Task: estimate the hybrid DFT (HSE06) result for ZrS<sub>2</sub> (Fd-3m, no. 227) (remark: without LO-TO splitting).
Answer: maximum zone-center phonon frequency (no LO-TO splitting) 333 cm^-1
Experimentally, ZrS2 (1T trigonal (phase I), P-3m1) has a highest zone-centre phonon of 332.7 cm⁻¹ (powder, Raman scattering).

Q: What does DFT (r2SCAN) give for Mg<sub>2</sub>MnHgTe<sub>4</sub> (P3m1, no. 156) (remark: not the ground state)?
A: The atomic volume is 33.8 Å³ per atom.

Task: estimate the EAM (force field) result for ordered W<sub>0.375</sub>Mo<sub>0.625</sub> (P4mm, no. 99).
Answer: c<sub>44</sub> 127.2 GPa, Poisson's ratio (Hill) 0.296, longitudinal wave velocity of the polycrystalline aggregate 5.848 km/s, polycrystalline shear wave velocity 3.148 km/s and elastic Debye temperature θ<sub>D</sub> 417.0 K

Q: What does DFT (PBEsol) give for CsKS (P4<sub>2</sub>/mmc, no. 131)?
A: The atomic volume is 38.8 Å³ per atom.

Task: estimate the PET-MAD-S 1.6 (machine-learned potential) result for MgSc<sub>2</sub>B<sub>6</sub> (P6/mmm, no. 191).
Answer: formation enthalpy -0.69 eV/atom

Task: estimate the DFT (PBEsol) result for NbRuNiAl (I-4m2, no. 119) (at 8 GPa) (remark: without LO-TO splitting).
Answer: maximum zone-center phonon frequency (no LO-TO splitting) 361 cm^-1

Q: What does DFT (PBEsol) give for MgHf3N (Pm-3m)?
A: The formation enthalpy is -0.71 eV/atom.

Task: estimate the DFT (r2SCAN) result for BeMg<sub>3</sub>Te<sub>4</sub> (P-43m, no. 215).
Answer: formation enthalpy -0.87 eV/atom

Q: What does DFT (PBEsol) give for LiY<sub>2</sub>AuO<sub>2</sub>Te<sub>2</sub> (P-4m2, no. 115) (remark: without LO-TO splitting)?
A: The maximum zone-center phonon frequency (no LO-TO splitting) is 469 cm^-1.

Task: estimate the DFT (r2SCAN) result for ordered GeS<sub>0.25</sub>Se<sub>0.25</sub>Te<sub>0.5</sub> (R3m, no. 160) (-0.5% biaxial strain in the (0001) plane).
Answer: strain perpendicular to the (0001) plane 0.763 %

Q: What does DFT (PBEsol) give for CaHfCu<sub>2</sub> (P4/mmm, no. 123) (remark: without LO-TO splitting)?
A: The maximum zone-center phonon frequency (no LO-TO splitting) is 199 cm^-1.

Task: estimate the optB88-vdW result for L12 TiRh<sub>3</sub> (+3% uniaxial strain along [001]).
Answer: electronic density of states near the Fermi level (within about 0.2 eV) 0.984 states/eV per atom, ⟨v<sub>F</sub>⟩ 3.885 10⁵ m/s, strain energy 9.275 meV/atom and applied uniaxial stress (σ > 0 for tension) 7.050 GPa

Task: estimate the DFT (r2SCAN) result for Zr<sub>4</sub>InC<sub>2</sub>Se (P-6m2, no. 187).
Answer: atomic volume 17.5 Å³ per atom

Q: What does PET-OMat-S (machine-learned potential) give for MnCo<sub>2</sub>Pd (P4mm, no. 99)?
A: The atomic volume is 12.8 Å³ per atom.

Q: What does TM give for Ca<sub>2</sub>Pt<sub>3</sub>Zn (R-3m, no. 166)?
A: The atomic volume is 18.1 Å³ per atom.

Q: What does r2SCAN+rVV10 give for V<sub>3</sub>S<sub>2</sub> (I4/mmm, no. 139) (at 6 GPa)?
A: The atomic volume is 13.5 Å³ per atom.